Calculated properties

formula, space group, system, lab value, theory, remark, result
Ti2MoAlC2, "P3m1, trigonal", -, -, DFT-PBEsol, -, resistivity at 300 K 40.3 μΩ cm
ZnGa2GeN4, "I-42m, tetragonal", lattice parameters set to ZnAl2GeN4 values, "unstrained ZnGa2GeN4 (alloy, P63mc): band gap = 3.02 eV", DFT-HSE06, -, calculated band gap 3.33 eV
As4O7, P-1, -, -, DFT-PBEsol, without LO-TO splitting, top optical phonon 792 cm⁻¹
Cu2NiSiSe4, "Fmm2, orthorhombic", -, -, PBEsol+DMFT, -, largest lasting moment of a d shell in the paramagnet 0.548 μB; largest instantaneous moment of a d shell 1.041 μB; mass enhancement of the quasiparticles 1.705